DFT results

Task: estimate the PBEsol result for CsBaIrH6 (F-43m).
Answer: E_f -0.5 eV atom⁻¹

Q: What does PET-OMat-S (machine-learned potential) give for NaNO2 (Imm2) (at 10 GPa)?
A: The average volume per atom is 11 Å³/atom.
Measurements on NaNO2 (Imm2) at ambient pressure find a volume of 13.92 Å³/atom (diffraction).

Task: estimate the MACE-MPA-0 (machine-learned potential) result for Y2Hf2Ru3Ir (I4mm).
Answer: E_f -0.7 eV atom⁻¹

Task: estimate the r2SCAN result for BaMg2O3 (Immm, No. 71).
Answer: average volume per atom 13 Å³/atom

Q: What does LDA give for SeAs2O6F2 (P-3) (remark: doubtful: it includes the strain energy of another functional's geometry)?
A: The E_f is -1.3 eV atom⁻¹.

Q: What does PBEsol give for TaNbMn (Imma)?
A: The E_f is 0.0 eV atom⁻¹.

Q: What does r2SCAN give for Ba2CaPbTe4 (P2/m, No. 10)?
A: The static relative permittivity is 19.

Q: What does SCAN give for MgZr3 (Pmmn, No. 59) (remark: doubtful: it includes the strain energy of another functional's geometry)?
A: The E_f is 0.0 eV atom⁻¹.

Task: estimate the r2SCAN result for RuW3CN3 (P-6m2) (on the lattice of NbW3CN3).
Answer: density of states within about 0.2 eV of the Fermi energy 0.587 states/eV per atom

Q: What does r2SCAN give for TaRhNi2 (P4/mmm)?
A: The density of states within about 0.2 eV of the Fermi energy is 0.284 states/eV per atom, the mean magnitude of the group velocity on the Fermi surface is 2.897 10⁵ m/s, the Hill shear modulus is 122.3 GPa, the VRH Young's modulus is 316.1 GPa, the c11 is 382.3 GPa and the c12 is 215.8 GPa.

Q: What does LAK give for Pt2Ag3Au3 (Fmmm, No. 69) (remark: doubtful: it includes the strain energy of another functional's geometry)?
A: The PtAg3–PtAu3 mixing energy (Pm-3m endmembers as reference) is -49.71 meV atom⁻¹.

Q: What does r2SCAN give for EuC2 (I4/mmm, No. 139) ((001) biaxial strain, ε = +1%)?
A: The maximum site-projected spin moment is 6.644 μB, the energy difference ΔE with respect to the unstrained lattice is 1.449 meV atom⁻¹ and the mean biaxial stress (tension positive) is 1.385 GPa.

Task: estimate the r2SCAN result for Ba2AgO2F (R-3m, No. 166) (remark: without LO-TO splitting).
Answer: highest phonon wavenumber at q = 0 (without LO–TO splitting) 537 1/cm

Task: estimate the BEEF-vdW result for Al4NP2As (P-4m2).
Answer: lowest optical-branch frequency at the BZ center (negative for an imaginary mode) 91.67 1/cm

Q: What does optB88-vdW give for CN (Pnnm, No. 58)?
A: The lowest optical-branch frequency at the BZ center (negative for an imaginary mode) is 292.0 1/cm.

Task: estimate the rev-vdW-DF2 result for ZrPtCoAl (F-43m, No. 216) (remark: not the ground state).
Answer: average volume per atom 15 Å³/atom

Task: estimate the PET-MAD-S 1.6 (machine-learned potential) result for Zr2Pt2GeSn (R3m).
Answer: average volume per atom 21 Å³/atom

Q: What does HSE06+D3(BJ) give for Cu2VS4 (P-42m, No. 111) ((001) biaxial strain, ε = +0.8%)?
A: The lowest optical-branch frequency at the BZ center (negative for an imaginary mode) is 72.57 1/cm.

Task: estimate the BLYP result for SrMgMnPt2 (I-4m2, No. 119) (remark: not the ground state).
Answer: average volume per atom 22 Å³/atom

Task: estimate the rev-vdW-DF2 result for CrNb2CN2 (Immm, No. 71).
Answer: density of states within about 0.4 eV of the Fermi energy 0.482 states/eV per atom and maximum site-projected spin moment 2.243 μB

Q: What does r2SCAN give for RbNa2Sc3Se6 (Cm, No. 8)?
A: The lowest optical-branch frequency at the BZ center (negative for an imaginary mode) is 79.61 1/cm.

Q: What does PET-OMat-S (machine-learned potential) give for MnRh4 (I4/m, No. 87) (remark: not the ground state)?
A: The Hill shear modulus is 111.2 GPa, the VRH Young's modulus is 269.5 GPa, the c11 is 278.4 GPa, the c12 is 81.95 GPa, the c13 is 107.5 GPa and the c33 is 254.1 GPa.

Q: What does r2SCAN give for RhP (P63/mmc, No. 194) (remark: without LO-TO splitting)?
A: The highest phonon wavenumber at q = 0 (without LO–TO splitting) is 332 1/cm.

Q: What does PBEsol give for CdZn3SSe3 (Cm, No. 8) (remark: without LO-TO splitting)?
A: The highest phonon wavenumber at q = 0 (without LO–TO splitting) is 297 1/cm.